At the r2SCAN level, Sr2CdReO6 (#12) shows a calculated E_gap of 0.19 eV. At the r2SCAN level, NaYb2F7 (#35) shows a calculated E_gap of 1.02 eV. At the HSE06 level, BaTe3S6 (#36) shows a calculated E_gap of 1.08 eV. At the HSE06 level, LiCeTeSe (#160) shows a calculated E_gap of 2.13 eV. At the HSE06 level, Fr2IrF6 (#139) shows a calculated E_gap of 2.14 eV. At the r2SCAN level, Li3Ag3P2S8 (#1) shows a calculated E_gap of 2.56 eV. At the HSE06 level, Ga4As3P (#215) shows a calculated E_gap of 1.67 eV. In the lab, Ga4As3P (alloy, F-43m) shows a band gap of 1.72 eV (film, photoluminescence). At the HSE06 level, BiRuF6 (#148) shows a calculated E_gap of 2.65 eV.